Calculated properties

Ta4W3Al [Pmmm] by r2SCAN+SOC -> V/N 16.8 Å³ per atom
TeO3 [R-3c], +0.8% biaxial strain in the (10-10) plane by r²SCAN -> V/N 11.7 Å³ per atom [experimental value: unstrained TeO3 (R-3c): volume = 11.35 Å³/atom (diffraction)]
MgRuGa [Pmmm], ε_biax = +1.6% in the (100) plane by optB88-vdW -> calculated energy gap 0.00 eV
Nb3TiC2Ge2 [P3m1] by GGA-PBEsol (remark: without LO-TO splitting) -> highest phonon wavenumber at q = 0 (without LO–TO splitting) 650 cm⁻¹
rocksalt zinc(II) oxide, uniaxially strained by -1% along [001] by r2SCAN50 -> V/N 9.3 Å³ per atom [experimental value: unstrained ZnO (P63mc): volume = 11.90 Å³/atom (298 K, diffraction)]
Sc2NiBi [Amm2] by r2SCAN+rVV10 -> density of states within about 0.2 eV of the Fermi energy 0.489 states/eV per atom, Fermi velocity averaged over the Fermi surface 3.246 10⁵ m/s
Sn2HfO4 [P42/mbc] by HSE -> V/N 17.3 Å³ per atom
ScNi2Si2 [I4/mmm] by optPBE-vdW (remark: without LO-TO splitting) -> highest phonon wavenumber at q = 0 (without LO–TO splitting) 454 cm⁻¹
HfTaCu [I4mm] by GGA-PBEsol -> density of states within about 0.2 eV of the Fermi energy 1.109 states/eV per atom, Fermi velocity averaged over the Fermi surface 3.205 10⁵ m/s, polarization-averaged intraband plasma energy 4.777 eV, ab-plane unscreened plasma frequency 5.038 eV, bare c-axis plasma frequency ωp,c 4.207 eV, directionally averaged resistivity–mean free path product 8.140 10⁻¹⁶ Ω m²
C2F6O3 [P-1], under 6 GPa pressure by DD-RSH-CAM -> calculated minimum vertical band gap 12.59 eV
Mg2Y3Sc [P4/mmm], uniaxially strained by +3% along [100] by PET-OMAD-S (machine-learned potential) -> lowest zone-centre optic mode frequency (negative when imaginary) 80.66 cm⁻¹
HfZrCo2Zn [Imm2] by MACE-MPA-0 (machine-learned potential) -> bulk modulus 144 GPa